WCl4 [No. 12] | PBE0 | magnetic moment: 0.00 μB/atom
cubic spinel CdCr2O4 | revPBE+D3 (remark: the highest of several) | LO(Γ) frequency: 634 cm^-1
Na2In2GeSe6 [No. 9] | PBE0 | a: 12.725 Å | lattice constant b: 8.344 Å | c-axis lattice parameter: 12.974 Å | beta: 108.35 deg
Ba2GdInSe5 [Cmc21] | LDA (remark: in its own antiferromagnetic order) | magnetic moment: 0.00 μB/atom
CrF3 [R-3c] | r2SCAN+U | mean atomic volume: 11.6 A^3/atom
thortveitite-type Mn2P2O7 [No. 12] | PBE+U | local spin moment on Mn: 4.27 Bohr magnetons
CrB-type PrNi | r2SCAN+D3 | heat of formation: -0.22 eV per atom; vs experiment: formation enthalpy = -56.2 kJ/mol (by direct synthesis calorimetry)
rock-salt RbCl [Fm-3m] | revTPSS | theoretical min. direct gap: 5.32 eV; vs experiment: band gap = 8.35 eV (NaCl structure)
A15 Nb3Sn [Pm-3n] | rVV10 | a: 5.353 Å; vs experiment: a = 5.289 Å
CrCl3 [No. 12] | r2SCAN+rVV10 | mean atomic volume: 22.2 A^3/atom; vs experiment: CrCl3 (P3212): volume = 22.60 Å³/atom (diffraction)
Rb2CuCl4 [Cmce] | HSE06 | mean atomic volume: 29.9 A^3/atom; vs experiment: volume = 28.70 Å³/atom (diffraction)
KEuSiS4 [No. 4] | vdW-DF2 | heat of formation: -1.41 eV per atom